Computed values

| Compound | Symmetry | Case | Functional | Atomic volume [Å³ per atom] | expt. |
|---|---|---|---|---|---|
| Ba3SrAg4Te6 | Cm | - | OFR2 | 31.6 | - |
| RbNaPtH2 | R3m | - | DFT-LDA | 22.4 | - |
| ZnAl₂ZrN₄ | Pm, No. 6 | - | HSE06 hybrid DFT | 12.0 | - |
| stannite-type Cu₂ZnSnSe₄ | - | - | GAM | 25.5 | volume 22.93 Å³/atom (diffraction) |
| CaSnS₂ | P4/mmm, No. 123 | -1.5% equibiaxial strain in (001) | optB88-vdW | 23.5 | - |
| In4SeS3 | Cm | - | rVV10 | 28.4 | - |
| Ba2ZrTiS6 | Fm-3m | - | r2SCAN meta-GGA | 23.9 | - |
| Sn₆SiS₄O₄ | F4̄3m, No. 216 | - | r²SCAN+rVV10 | 20.6 | - |
| La₂PdZnAs₂O₂ | P4̄m2, No. 115 | uniaxial strain ∥ [100]: -0.8% | r2SCAN meta-GGA | 18.8 | - |
| Ti3Cu2 | I4/mmm | - | rVV10 | 15.1 | - |
| SnSi₃CGe₃ | Pm, No. 6 | - | HSE06 hybrid DFT | 20.1 | - |
| Ba₂NiZnAs₂ | P6̄m2, No. 187 | - | r²SCAN+rVV10 | 25.0 | - |
| Sr₂MoWO₆ | P1̄, No. 2 | - | HSE06 hybrid DFT | 12.5 | - |
| chalcopyrite CuGaTe₂ | - | - | PBEsol+D3(BJ) | 25.9 | - |
| Cd₃HgZn₂Te₃Se₃ | Cm, No. 8 | - | optPBE-vdW | 31.2 | - |
| Nb₂AuC | R3̄m, No. 166 | - | MACE-MPA-0 (machine-learned potential) | 15.2 | - |
| Ti₃W | Pm3̄n, No. 223 | - | r²SCAN+SOC | 16.6 | - |
| ScTi₂Co₃ | P4/mmm, No. 123 | - | r2SCAN meta-GGA | 13.6 | - |
| AgCuAl₂Te₄ | I4̄, No. 82 | +3% equibiaxial strain in (100) | optB88-vdW | 30.9 | - |
| cubic antiperovskite Ca₃GeO | Pm3̄m, No. 221 | uniaxial strain ∥ [001]: +0.75% | DFT (PBEsol) | 20.4 | unstrained Ca3GeO (Pm-3m): volume 21.14 Å³/atom (diffraction) |
| GaAl₂BN₄ | I4̄, No. 82 | - | SOGGA | 9.3 | - |
| Hf2PtS5Se | P3m1 | - | r²SCAN+D3(BJ)-ATM | 21.8 | - |
| Ba2As | I4/mmm | -1.5% biaxial strain in the (100) plane | r2SCAN meta-GGA | 37.1 | unstrained Ba2As (I4/mmm): volume 38.07 Å³/atom (diffraction) |
| Cs₃RbI₄ | Cmmm, No. 65 | - | MS1 | 59.1 | - |